r2SCAN predicts that Cr2Ta3 in No. 139 has a lattice constant a of 3.114 Å, a lattice constant c of 15.82 Å, a density of 14.00 g/cm³, a mean distance to the nearest neighbour of 2.656 Å, a shortest distance from Ta to its first shell of neighbours of 2.645 Å and a longest distance from Ta to its first shell of neighbours of 3.331 Å.

HSE06+D3 gives Pt2TiS6 in No. 148 (pressure: 1.5 GPa) a lattice constant a of 5.955 Å, a lattice constant c of 16.25 Å, a density of 6.293 g/cm³, a mean distance to the nearest neighbour of 2.377 Å, a shortest distance from S to its first shell of neighbours of 2.372 Å and a longest distance from S to its first shell of neighbours of 2.415 Å.

r2SCAN predicts that Cr7Mo in No. 139 (pressure: 6 GPa) has a lattice constant a of 4.039 Å, a lattice constant c of 11.44 Å, a density of 8.182 g/cm³, a mean distance to the nearest neighbour of 2.459 Å and a mean distance from the Mo site to its 8 nearest neighbours of 2.496 Å.

PBEsol predicts that Pd5Co3 in No. 123 has a lattice constant a of 2.666 Å, a lattice constant c of 14.81 Å, a density of 11.19 g/cm³ and a mean distance to the nearest neighbour of 2.582 Å.

HSE06 predicts that Cd3SnSTe3 in No. 156 ((11-20)-plane biaxial strain: -0.8%) has a lattice constant a of 4.703 Å, a lattice constant c of 13.99 Å, a density of 5.352 g/cm³, a mean distance to the nearest neighbour of 2.762 Å, a shortest distance from S to its first shell of neighbours of 2.557 Å and a longest distance from S to its first shell of neighbours of 2.733 Å.

In experiments on ZnSe (P63mc), a = 3.996, c = 6.53 Å (hexagonal) and the density is 5.266 g/cm³ (wurtzite). HSE06 gives 2H-ZnSe a lattice constant a of 4.026 Å, a lattice constant c of 6.605 Å, a density of 5.170 g/cm³, a mean distance to the nearest neighbour of 2.468 Å, a shortest distance from Zn to its first shell of neighbours of 2.468 Å and a longest distance from Zn to its first shell of neighbours of 2.473 Å.

PBEsol predicts that Ni2CoFe5 in No. 139 ((001)-plane biaxial strain: -1%) has a lattice constant a of 3.405 Å, a lattice constant c of 14.89 Å, a density of 8.760 g/cm³, a mean distance to the nearest neighbour of 2.408 Å, a shortest distance from Ni to its first shell of neighbours of 2.408 Å and a longest distance from Ni to its first shell of neighbours of 2.482 Å.

r2SCAN predicts that ZnCuO2 in No. 156 (+2% uniaxial deformation along [1-100]) has a lattice constant a of 3.232 Å, a lattice constant c of 5.225 Å, a density of 5.738 g/cm³, a mean distance to the nearest neighbour of 1.944 Å, a shortest distance from Zn to its first shell of neighbours of 1.950 Å and a longest distance from Zn to its first shell of neighbours of 2.009 Å.

PBEsol gives Ta3In2S6 in R32 a lattice constant a of 5.733 Å, a lattice constant c of 23.83 Å, a density of 7.087 g/cm³ and a mean distance to the nearest neighbour of 2.545 Å.

r2SCAN predicts that PbGeP2 in No. 122 has a lattice constant a of 6.773 Å, a lattice constant c of 8.341 Å, a density of 5.933 g/cm³ and a mean distance to the nearest neighbour of 2.481 Å.

r2SCAN predicts that AlGa3PSb3 in No. 160 ((0001)-plane biaxial strain: +1%) has a lattice constant a of 4.278 Å, a lattice constant c of 41.21 Å, a density of 4.822 g/cm³, a mean distance to the nearest neighbour of 2.557 Å, a shortest distance from Al to its first shell of neighbours of 2.364 Å and a longest distance from Al to its first shell of neighbours of 2.643 Å.

In experiments on GeSe (orthorhombic, Pnma) at ambient pressure, the density is 5.6 g/cm³ (298 K). r2SCAN predicts that GeSe in No. 194 (pressure: 1 GPa) has a lattice constant a of 3.867 Å, a lattice constant c of 6.911 Å, a density of 5.626 g/cm³, a mean distance to the nearest neighbour of 2.823 Å, a shortest distance from Ge to its first shell of neighbours of 2.823 Å and a longest distance from Ge to its first shell of neighbours of 2.823 Å.

r2SCAN predicts that Pb2STe in R3m (-1% biaxial strain in the (0001) plane) has a lattice constant a of 4.378 Å, a lattice constant c of 87.39 Å, a density of 7.884 g/cm³, a mean distance to the nearest neighbour of 3.077 Å, a shortest distance from Te to its first shell of neighbours of 3.220 Å and a longest distance from Te to its first shell of neighbours of 3.228 Å.

r2SCAN gives Ga2TiZr5C2 in No. 38 a lattice constant a of 8.810 Å, a lattice constant b of 3.382 Å, a lattice constant c of 11.58 Å, a density of 6.424 g/cm³ and a mean distance to the nearest neighbour of 2.367 Å.

PBEsol predicts that Ti3Co5 in Cmmm has a lattice constant a of 6.413 Å, a lattice constant b of 7.627 Å, a lattice constant c of 3.861 Å, a density of 7.708 g/cm³, a mean distance to the nearest neighbour of 2.432 Å and a shortest distance from Co to its first shell of neighbours of 2.382 Å.

r2SCAN+rVV10 predicts that ScGe2BiTe5 in R3m has a lattice constant a of 4.179 Å, a lattice constant c of 54.27 Å, a density of 6.295 g/cm³ and a mean distance to the nearest neighbour of 2.890 Å.

r2SCAN gives Sr2Pt4Ga3Al in P-4m2 (+2% uniaxial strain along [001]) a lattice constant a of 4.205 Å, a lattice constant c of 11.09 Å, a density of 10.09 g/cm³, a mean distance to the nearest neighbour of 2.692 Å, a shortest distance from Al to its first shell of neighbours of 2.555 Å and a longest distance from Al to its first shell of neighbours of 2.555 Å.

r2SCAN predicts that TiLuNO2 in No. 74 has a lattice constant a of 5.367 Å, a lattice constant b of 7.734 Å, a lattice constant c of 5.409 Å, a density of 7.953 g/cm³ and a mean distance to the nearest neighbour of 2.033 Å.

HSE06 predicts that Sc2S2Te in No. 71 ((001)-plane biaxial strain: +3%) has a lattice constant a of 4.024 Å, a lattice constant b of 5.244 Å, a lattice constant c of 12.35 Å, a density of 3.589 g/cm³, a mean distance to the nearest neighbour of 2.647 Å and a shortest distance from Te to its first shell of neighbours of 2.926 Å.

Experimentally, C16H11ClO (P1) has a = 3.865, b = 6.523, c = 12.17 Å (single crystal, 100 K, single-crystal X-ray diffraction, on the paper's own axes). r2SCAN+D3(BJ) predicts that C16H11ClO in No. 1 ((001)-plane biaxial strain: +1%) has a lattice constant a of 3.860 Å, a lattice constant b of 6.496 Å, a lattice constant c of 11.97 Å, a density of 1.455 g/cm³, a mean distance to the nearest neighbour of 1.168 Å and a shortest distance from Cl to its first shell of neighbours of 1.735 Å.

r2SCAN predicts that Ga4NP3 in P3m1 (+1% uniaxial strain along [1-100]) has a lattice constant a of 3.721 Å, a lattice constant c of 12.13 Å, a density of 4.435 g/cm³, a mean distance to the nearest neighbour of 2.204 Å, a shortest distance from N to its first shell of neighbours of 1.961 Å and a longest distance from N to its first shell of neighbours of 2.243 Å.

r2SCAN gives SnMgP2O8 in No. 12 a lattice constant a of 7.908 Å, a lattice constant b of 5.261 Å, a lattice constant c of 6.539 Å, a density of 4.066 g/cm³, a mean distance to the nearest neighbour of 1.603 Å and a β of the conventional cell of 91.23 °.

r2SCAN gives Al5Zn2Ti in No. 12 a lattice constant a of 16.93 Å, a lattice constant b of 3.866 Å, a lattice constant c of 3.895 Å, a density of 4.109 g/cm³, a mean distance to the nearest neighbour of 2.631 Å and a β of the conventional cell of 96.32 °.

r2SCAN predicts that Ta2VWN4 in P3m1 (-2.4% biaxial strain in the (0001) plane) has a lattice constant a of 2.793 Å, a lattice constant c of 11.51 Å, a density of 13.94 g/cm³, a mean distance to the nearest neighbour of 2.139 Å, a shortest distance from N to its first shell of neighbours of 2.059 Å and a longest distance from N to its first shell of neighbours of 2.225 Å.